Volume: calculated and measured

K2CuSi4O10 (P21/m)
- calculated, DFT-r2SCAN: 14.13 Å³/atom
- calculated, r2SCAN+U: 14.14 Å³/atom
- experiment: 14.14 Å³/atom (diffraction)

SbO2IF8 (P21/c)
- calculated, DFT (LDA): 11.91 Å³/atom
- calculated, PET-MAD-S 1.6+D3(BJ) (machine-learned potential): 13.36 Å³/atom
- calculated, r2SCAN+D3(BJ)-ATM: 13.77 Å³/atom
- calculated, rVV10: 14 Å³/atom
- calculated, HSE06+D3(BJ): 14.28 Å³/atom
- experiment: 14.60 Å³/atom (diffraction)

NaCl-type PrP
- calculated, DFT-PBEsol: 25.34 Å³/atom
- calculated, DFT-PBE: 25.12 Å³/atom
- calculated, MACE-MPA-0 (machine-learned potential): 26.29 Å³/atom
- calculated, LAK: 27 Å³/atom
- calculated, r2SCAN+rVV10: 26.24 Å³/atom
- experiment: 25.78 Å³/atom (diffraction)
- experiment: 25.41 Å³/atom (diffraction)
- experiment: 25.15 Å³/atom (diffraction)

RbSm2CuSe4 (Cmcm)
- calculated, DFT-r2SCAN: 27.52 Å³/atom
- calculated, DFT-PBEsol: 26.4 Å³/atom
- calculated, DFT-HSE06: 27.65 Å³/atom
- calculated, DFT-PBE: 27.91 Å³/atom
- calculated, r2SCAN+rVV10: 26.92 Å³/atom
- experiment: 27.01 Å³/atom (diffraction)

akimotoite (MgSiO3)
- calculated, DFT (LDA): 8.588 Å³/atom
- calculated, DFT-PBEsol: 8.835 Å³/atom
- calculated, DFT-HSE06: 8.74 Å³/atom
- calculated, PET-MAD-S 1.6+D3(BJ) (machine-learned potential): 8.666 Å³/atom
- calculated, DFT-PBE: 9.06 Å³/atom
- experiment: 8.75 Å³/atom (diffraction)

Co4(C2O4)(PO4)2·2H2O (P21/c)
- calculated, r2SCAN+U+rVV10: 9.85 Å³/atom
- experiment: 10.10 Å³/atom (293 K, diffraction)

RbScAs2O7 (P21/c)
- calculated, DFT-r2SCAN: 16.05 Å³/atom
- experiment: 15.93 Å³/atom (293 K, diffraction)

C6H12N2O4Pd (P-1)
- calculated, r2SCAN+rVV10: 8.28 Å³/atom
- experiment: 8.60 Å³/atom (123 K, diffraction)

PbCu2(AsO4)(OH)3·2H2O (P21/c)
- calculated, r2SCAN+rVV10: 10.15 Å³/atom
- experiment: 9.75 Å³/atom (293 K, diffraction)

Cs2Cu2Sb2Se5 (P-1)
- calculated, r2SCAN+rVV10: 30.17 Å³/atom
- experiment: 30.42 Å³/atom (diffraction)

CePt2B (P6222)
- calculated, DFT-r2SCAN: 17.29 Å³/atom
- calculated, DFT-PBE: 17.29 Å³/atom
- experiment: 17.15 Å³/atom (diffraction)

C9H8O4S (P-1)
- calculated, r2SCAN+rVV10: 9.86 Å³/atom
- experiment: 10.56 Å³/atom (296 K, diffraction)